{"formula": "spinel HgIn2S4", "xc": "HSE06", "theoretical direct gap E_g^dir [eV]": 1.72, "density ρ [g cm⁻³]": 5.69, "experimental value": "smallest direct gap 1.75 eV (optical reflection), density 5.79 g/cm³ (spinel)"}
{"formula": "KIn(CO3)2", "sg": "#148", "xc": "HSE06", "theoretical direct gap E_g^dir [eV]": 5.99, "density ρ [g cm⁻³]": 3.40, "E_compound − E_competing phases [meV atom⁻¹]": -106}
{"formula": "HgAlS2", "sg": "C2/m", "xc": "r2SCAN+D4", "theoretical direct gap E_g^dir [eV]": 2.72}
{"formula": "MgZn2TeO6", "sg": "#146", "xc": "HSE06", "theoretical direct gap E_g^dir [eV]": 3.85}
{"formula": "LiGaRh4O8", "sg": "#216", "xc": "r2SCAN", "theoretical direct gap E_g^dir [eV]": 1.22}
{"formula": "ZnIn2GeO6", "sg": "#146", "xc": "HSE06", "theoretical direct gap E_g^dir [eV]": 3.13, "density ρ [g cm⁻³]": 6.94, "E_compound − E_competing phases [meV atom⁻¹]": 86}
{"formula": "LiGaF3", "sg": "#2", "xc": "r2SCAN", "theoretical direct gap E_g^dir [eV]": 5.75}
{"formula": "Ta2O4IBr", "sg": "Amm2", "xc": "HSE06", "theoretical direct gap E_g^dir [eV]": 1.95}
{"formula": "Sr3Ru(CN)4", "sg": "#2", "xc": "r2SCAN+rVV10", "theoretical direct gap E_g^dir [eV]": 1.02}
{"formula": "Li2TiCl6", "sg": "P-31m", "xc": "r2SCAN+rVV10", "theoretical direct gap E_g^dir [eV]": 2.42}
{"formula": "HfNI", "sg": "#63", "xc": "HSE06", "theoretical direct gap E_g^dir [eV]": 2.66}
{"formula": "AlVO4", "sg": "#63", "xc": "HSE06", "theoretical direct gap E_g^dir [eV]": 4.76}
{"formula": "RbNaSiF6", "sg": "#216", "xc": "HSE06", "theoretical direct gap E_g^dir [eV]": 9.07}
{"formula": "KAgCl2", "sg": "#123", "xc": "HSE06", "theoretical direct gap E_g^dir [eV]": 3.02}
{"formula": "Cd2Cl3", "sg": "#12", "xc": "HSE06", "theoretical direct gap E_g^dir [eV]": 3.58}
{"formula": "NaBiTe2", "sg": "R-3m", "xc": "HSE06", "theoretical direct gap E_g^dir [eV]": 1.86}
{"formula": "La3AgSnS7", "sg": "#173", "xc": "HSE06", "theoretical direct gap E_g^dir [eV]": 3.08}
{"formula": "Tb5O4I3Cl4", "sg": "#148", "xc": "HSE06", "remark": "4f levels left out", "theoretical direct gap E_g^dir [eV]": 4.07}
{"formula": "LiBeN", "sg": "#14", "xc": "HSE06", "theoretical direct gap E_g^dir [eV]": 3.22}
{"formula": "SrBeAsH", "sg": "#156", "xc": "r2SCAN", "theoretical direct gap E_g^dir [eV]": 2.75}
{"formula": "CdAlS2", "sg": "#12", "xc": "r2SCAN+D4", "theoretical direct gap E_g^dir [eV]": 2.56}
{"formula": "Na2PtS2", "sg": "#36", "xc": "HSE06", "theoretical direct gap E_g^dir [eV]": 2.81}
{"formula": "ThAg2As2", "sg": "#164", "xc": "HSE06", "theoretical direct gap E_g^dir [eV]": 1.78, "density ρ [g cm⁻³]": 8.70}
{"formula": "LiAgNb2O6", "sg": "#146", "xc": "HSE06", "theoretical direct gap E_g^dir [eV]": 3.67}
{"formula": "SrLu2S4", "sg": "#62", "xc": "HSE06", "theoretical direct gap E_g^dir [eV]": 2.71}
{"formula": "NaZnPS4", "sg": "#82", "xc": "HSE06", "theoretical direct gap E_g^dir [eV]": 4.38, "density ρ [g cm⁻³]": 2.40, "E_compound − E_competing phases [meV atom⁻¹]": 19}
{"formula": "NaBi3O4Cl2", "sg": "#38", "xc": "HSE06", "theoretical direct gap E_g^dir [eV]": 3.76, "experimental value": "NaBi3O4Cl2 (alloy, I4/mmm): band gap 3.04 eV (UV-vis diffuse reflectance)"}
{"formula": "Cs2SrP6", "sg": "P6/m", "xc": "HSE06", "theoretical direct gap E_g^dir [eV]": 1.23}
{"formula": "SrRuH8", "sg": "Ccce", "xc": "r2SCAN", "theoretical direct gap E_g^dir [eV]": 3.88}
{"formula": "Rb3AgPdO4", "sg": "Cmcm", "xc": "HSE06", "theoretical direct gap E_g^dir [eV]": 2.15}
{"formula": "CuInSnTe4", "sg": "#82", "xc": "HSE06", "theoretical direct gap E_g^dir [eV]": 1.01}
{"formula": "Na2WO4", "sg": "#70", "xc": "HSE06", "theoretical direct gap E_g^dir [eV]": 5.98}